MACE-MPA-0 (machine-learned potential) predicts that Pd3In7 (Im-3m) has a volume of 22.2 Å³ per atom.

PBEsol predicts that Pb3SnSe2Te2 (P4/mmm) has a volume of 30.4 Å³ per atom.

MACE-MPA-0 (machine-learned potential) predicts that FePtPdNi (#25) (ε_biax = -3.6% in the (100) plane) has a volume of 13.3 Å³ per atom.

PBEsol predicts that La₃LuSc₂O₉ (#156) has a volume of 13.7 Å³ per atom.

PBEsol gives PrVOSe2 (C2/m) a volume of 17.8 Å³ per atom.

MACE-MPA-0 (machine-learned potential) predicts that Ge₂Nb₂O₇ (#12) has a volume of 16.2 Å³ per atom.

r²SCAN0 gives Na₂O (#227) (ε_biax = +2% in the (111) plane) a volume of 41.1 Å³ per atom. In the lab, unstrained Na2O (Fm-3m) shows a volume of 14.25 Å³/atom (diffraction).

r²SCAN+D3(BJ) gives Hf₂SnS₄Se₂ (#156) (at a pressure of 0.5 GPa) a volume of 23.1 Å³ per atom.

PBEsol gives UPd₄Al (#216) a volume of 16.7 Å³ per atom.

EAM (force field) gives Ag₇Au (#12) a volume of 17.0 Å³ per atom.

HSE06 predicts that SiC (P4122) has a volume of 11.0 Å³ per atom. When SiC (24-layer polytype, R3m) is measured, the volume is 10.37 Å³/atom (diffraction).

r²SCAN+rVV10 predicts that CuNi4Al5 (P3m1) (at 2 GPa) has a volume of 12.4 Å³ per atom.

OFR2 predicts that Hf3Mn2Ag (P4/mmm) (at 10 GPa) has a volume of 15.6 Å³ per atom.

r2SCAN gives MgZrRuRh (#111) a volume of 16.1 Å³ per atom.

r2SCAN gives Rb₂CaMgSb₂ (#107) a volume of 37.7 Å³ per atom.

PBEsol predicts that La4PdO7 (C2/m) (+1% uniaxial strain along [001]) has a volume of 15.2 Å³ per atom. Experimentally, unstrained La4PdO7 (C2/m) has a volume of 15.51 Å³/atom (diffraction).

WC predicts that A15 V3Au (Pm-3n) has a volume of 14.0 Å³ per atom. Measurements on V3Au (Pm-3m) find a volume of 15.57 Å³/atom (diffraction).

PBEsol gives V6WPd (Cmmm) a volume of 13.4 Å³ per atom.

PBEsol predicts that austenitic Ni₂MnGa has a volume of 11.6 Å³ per atom.

r2SCAN gives Cs2AlGaC4O12 (P-1) a volume of 13.4 Å³ per atom.

SevenNet-0 (machine-learned potential) gives Ag₃BiSe₄ (#25) a volume of 29.3 Å³ per atom.

r2SCAN predicts that Cu3Au-type Pt₃In (+1.6% [110] uniaxial strain) has a volume of 16.3 Å³ per atom. In the lab, unstrained Pt3In (Pm-3m) shows a volume of 15.86 Å³/atom (diffraction).

MACE-MPA-0 (machine-learned potential) gives Na4Y2ScInS8 (C2/m) a volume of 22.2 Å³ per atom.

PBEsol gives SnGeSi4 (P-3m1) a volume of 22.6 Å³ per atom.